| Formula | Space group | measured | Theory | Result |
|---|---|---|---|---|
| Li4Pb2O3Cl2 | C2/m | - | HSE06 | calculated least direct gap 3.62 eV; density 4.81 g/cm³; energy above competing phases 62 meV/atom |
| FeCo3Al2 | P-3m1 | - | r2SCAN | volume 11 Å³ per atom |
| ordered Cs0.5Na0.5HSe | I4/m, #87 | - | r²SCAN+rVV10 | density 3.50 g/cm³; energy above competing phases 23 meV/atom; cohesive energy 2.77 eV/atom |
| CNSBr | P21, #4 | - | r²SCAN+D4 | calculated band gap 2.1 eV |
| SbAsP2Se6 | P1, #1 | - | vdW-DF-cx | formation energy -0.1 eV per atom |
| SiC | Pbam, #55 | SiC (R3m): volume 10.36 Å³/atom (diffraction) | r2SCAN | volume 11 Å³ per atom |
| SrSe2O5 | P-1, #2 | - | r²SCAN+rVV10 | volume 16 Å³ per atom |
| Th3Sb4 | I-43d, #220 | - | r2SCAN | formation energy -1.1 eV per atom |
| YbAcBe2Si2 | P63/mmc, #194 | - | r2SCAN | largest atomic moment 0.36 μB; magnetisation 0.00 T; size of the spin polarisation at Fermi level 0.0 %; lead of parallel spins over the best other order -9 meV per magnetic atom |
| NaCrTe2 | R-3m, #166 | - | r2SCAN | density 5.19 g/cm³; energy above competing phases 12 meV/atom; cohesive energy 3.03 eV/atom |
| ordered Sn0.5Ge0.5S | Pmc21, #26 | - | r²SCAN+rVV10 | density 4.68 g/cm³; energy above competing phases 20 meV/atom; cohesive energy 3.81 eV/atom |
| Cr2B | I4/mcm | - | r2SCAN | shear modulus 204.7 GPa; Young's modulus 505 GPa |
| TiF4 | I-4, #82 | TiF4 (Pnma): density 2.8 g/cm³ (298 K), cohesive energy 5.06 eV per atom (heats of formation) | r2SCAN | density 2.69 g/cm³; energy above competing phases 19 meV/atom; cohesive energy 5.24 eV/atom |
| KMn2NS | I4mm | - | r²SCAN+rVV10 | volume 18 Å³ per atom |
| Li2CuMn3O8 | C2/m, #12 | - | PBE | density 4.35 g/cm³; energy above competing phases 12 meV/atom; cohesive energy 4.77 eV/atom |
| MgPtO3 | R-3, #148 | - | r²SCAN+rVV10 | formation energy -1.6 eV per atom |
| Mg3As2Cl12 | P3, #143 | - | r²SCAN+rVV10 | calculated band gap 4.3 eV |
| WO2F2 | P212121, #19 | - | r²SCAN+rVV10 | volume 14 Å³ per atom |
| SrEuZr2O6 | Cmmm | - | r2SCAN | mass that the first step gives off as O2 5.1 % |
| Tl2FeO5 | C2/c, #15 | - | r²SCAN+U | volume 13 Å³ per atom |
| RbAuSe2 | P4/mbm, #127 | - | r²SCAN+rVV10 | formation energy -0.7 eV per atom |
| MgMn4Se5 | I-4 | - | r²SCAN+rVV10 | magnetisation with spins free to turn 0.00 T; lead of the lowest order, collinear or not, over parallel spins 122 meV per magnetic atom |
| KOsI6 | R-3, #148 | - | r²SCAN+rVV10 | density 5.61 g/cm³; energy above competing phases 105 meV/atom; cohesive energy 2.61 eV/atom |
| La3SbSe3 | R3c, #161 | - | HSE06 | calculated band gap 1.0 eV |